Compound & Symmetry & System & Functional & Computed bandgap energy [eV] & expt. \\
\hline
cubic In1 Pd3 & Pm$\bar{3}$m & - & HSE06 & 0.00 & - \\
monoclinic Co1 Ge2 Ir1 Si2 & C2/m & - & mBEEF & 0.00 & - \\
MgYAuAg & F-43m & - & PBEsol & 0.00 & - \\
tetragonal Ba1 Ge1 Li2 O4 & I$\bar{4}$2m & - & PBEsol & 3.87 & - \\
PtPd8Sn2 & Immm & (001) surface, 5.9 Å film & HISS & 0.00 & - \\
Ti7NbMo2Ni2 & I4mm & - & HSEsol & 0.00 & - \\
(10$\bar{1}$1)-oriented rhombohedral Hf1 Mg1 O3 surface & R$\bar{3}$ & 4.4 Å thick layer & HSEsol & 5.34 & - \\
tetragonal As1 La1 O1 Rh1 & P4/nmm & - & PBEsol+DMFT & 0.00 & - \\
orthorhombic Pd1 Sr2 & Pnma & - & r2SCAN+SOC & 0.00 & - \\
delafossite CuGaO2 & R-3m & (10-10) surface, 6.9 Å film & r2SCAN & 0.00 & bulk CuGaO2 (R-3m): band gap = 2.55 eV (powder, optical absorption) \\
BeZnTe2 & Pmc21 & (010) surface, 14.3 Å film & HSE06 & 2.61 & - \\
rhombohedral Se1 Si1 Y2 & R$\bar{3}$m & - & HSE06 & 0.00 & - \\
rhombohedral F1 Ti1 & R$\bar{3}$m & 2D form, thickness of 4 layers & HSE06+D3(BJ) & 0.00 & - \\
tetragonal C2 N3 Zr5 & I4/mmm & - & HSE06 & 0.00 & - \\
K2SeSO8 & P1 & - & HLE17 & 4.10 & - \\
monoclinic Ca2 F4 O3 W1 & Cc & - & CAM-B3LYP & 8.06 & - \\
(010)-oriented orthorhombic B4 Mn2 Ta1 surface & Immm & 4.7 Å thick layer & HSE06 & 0.00 & - \\
(11$\bar{2}$0)-oriented rhombohedral Pb3 S1 Sn2 Te4 surface & R3m & 6.7 Å thick layer & HSE06 & 0.81 & - \\
(11$\bar{2}$0)-oriented rhombohedral Co1 Fe2 Mn2 surface & R3m & 4.8 Å thick layer & HSE06 & 0.00 & - \\
Mo3CoNi2Si3 & Imm2 & (100) surface, 7.4 Å film & r2SCAN & 0.00 & - \\
monoclinic Mg1 Mo1 Se4 & P2/c & - & BLYP & 0.00 & - \\
YFe4As2 & P42/mnm & - & PBEsol+SOC & 0.00 & - \\
(10$\bar{1}$0)-oriented hexagonal As1 Fe1 Mn1 surface & P$\bar{6}$2m & 10.7 Å thick layer & HISS & 0.00 & - \\
(110)-oriented half-Heusler YbPdBi surface & - & 7.0 Å thick layer & HSE06 & 0.00 & - \\
(110)-oriented tetragonal Ag1 Sc2 Zr2 surface & I4/mmm & 9.0 Å thick layer & HSE06 & 0.00 & - \\
(110)-oriented monoclinic Sc3 Se2 Te2 surface & C2/m & 3.7 Å thick layer & HSE06 & 0.00 & - \\
Zr3SiN & Cmcm & (100) surface, 5.1 Å film & r2SCAN & 0.00 & - \\
cubic Cu1 Mg1 Ni1 Sc1 & F$\bar{4}$3m & - & HSEsol & 0.00 & - \\
MnFe2PdNi2 & P4mm & (110) surface, 3.7 Å film & HSE06 & 0.00 & - \\
tetragonal S4 Sc1 Y4 & I4/m & - & HISS & 0.00 & - \\
rhombohedral As2 Ge1 Te4 & R$\bar{3}$m & 2D form, thickness of 2 layers & rVV10 & 0.48 & - \\
(110)-oriented tetragonal Al3 Co2 Cu1 surface & P4/mmm & 10.0 Å thick layer & HSE06 & 0.00 & - \\